When Y2S2Te [Immm] is calculated with DFT (r2SCAN), the cell volume per atom is 30 Å³/atom.
When Pd3Hg [I4/mmm, No. 139] is calculated with DFT (PBEsol), the cell volume per atom is 16 Å³/atom.
We ran hybrid DFT (HSE06) on Au2ZnGeTe4 [I-4, No. 82] and found that its cell volume per atom is 30 Å³/atom.
We ran PET-MAD-S 1.6 (machine-learned potential) on ordered Hf0.25Zr0.75RuSb [P-43m, No. 215] and found that its cell volume per atom is 21 Å³/atom.
We ran CHGNet 0.3.0 (machine-learned potential) on Ba2LaNbO6 [R-3] and found that its cell volume per atom is 17 Å³/atom. In the lab, Ba2LaNbO6 (C2/m) shows a volume of 16.10 Å³/atom (diffraction).
When BaCuGe [P-6m2, No. 187] is calculated with PET-OMat-S (machine-learned potential), the cell volume per atom is 27 Å³/atom.
We ran BEEF-vdW on Hg3STe2 [Imm2, No. 44] and found that its cell volume per atom is 35 Å³/atom.
When germanium diphosphide (GeP2) [Pa-3, No. 205] is calculated with vdW-DF3-opt2, the cell volume per atom is 18 Å³/atom.
When ordered Mg0.25Zn0.75O [Pmmm, No. 47] is calculated with DFT (PBEsol), the cell volume per atom is 10 Å³/atom.
When MnCd3O4 [Pmmm, No. 47] is calculated with PET-OMat-S (machine-learned potential), the cell volume per atom is 13 Å³/atom.
When LuTaN2O [Pmc2_1, No. 26] is calculated with hybrid DFT (HSE06), the cell volume per atom is 12 Å³/atom.
When 1T-TiSe2 [P-3m1] (+1.2% uniaxial strain along [11-20]) is calculated with vdW-DF3-opt2, the cell volume per atom is 22 Å³/atom. Experiment gives unstrained TiSe2 (P-3m1) a volume of 21.80 Å³/atom (diffraction).
When Ag2SrSnCl6 [R3] is calculated with DFT (r2SCAN), the cell volume per atom is 28 Å³/atom.
When ordered BaZn1.5Cd0.5O3 [C2, No. 5] is calculated with SevenNet-l3i5 (machine-learned potential), the cell volume per atom is 15 Å³/atom.
We ran DFT (PBEsol) on TiPb [Cmcm, No. 63] and found that its cell volume per atom is 21 Å³/atom.
We ran PET-OMat-S+D3(BJ) (machine-learned potential) on TiS2Br2 [C2/m] and found that its cell volume per atom is 23 Å³/atom.
When Zr2N [P42/mnm] is calculated with DFT (r2SCAN), the cell volume per atom is 16 Å³/atom.
When copper selenophosphate (Cu3PSe4) [P-43m, No. 215] is calculated with TM, the cell volume per atom is 20 Å³/atom. Experimentally, Cu3PSe4 (Pmn21) has a volume of 20.39 Å³/atom (diffraction).
When Sc3GaC [P6_3/mmc, No. 194] is calculated with r2SCAN+D3(BJ), the cell volume per atom is 18 Å³/atom.
We ran DFT (r2SCAN) on Ti2NP [R3m, No. 160] and found that its cell volume per atom is 12 Å³/atom.
When Mg3BN3 [P4/mmm] is calculated with rMS-RPBEl, the cell volume per atom is 11 Å³/atom. Measurements on Mg3BN3 (P63/mmc) find a volume of 12.46 Å³/atom (diffraction).
We ran DFT (r2SCAN) on HgCdS2 [Cm] and found that its cell volume per atom is 26 Å³/atom.
When Sc3AgAl3Ge2 [P-62m, No. 189] is calculated with DFT (r2SCAN), the cell volume per atom is 18 Å³/atom.
When Cs2K2ZnBi2 [R-3m, No. 166] is calculated with hybrid DFT (HSE06), the cell volume per atom is 51 Å³/atom.